rubidium iodate (RbIO3) in No. 31
functional: PBE0-1/3+SOC
volume: 18.9 Å³/atom
experimental value: RbIO3 (Pm-3m): volume = 18.47 Å³/atom (diffraction)

Hf5GaN4 in No. 87, pressure: 6 GPa
functional: r2SCAN+SOC
volume: 12.8 Å³/atom

Mo4AuC2As in No. 187
functional: r2SCAN-L
volume: 13.9 Å³/atom

TlHIBr in No. 46
functional: DFT (r2SCAN)
volume: 31.4 Å³/atom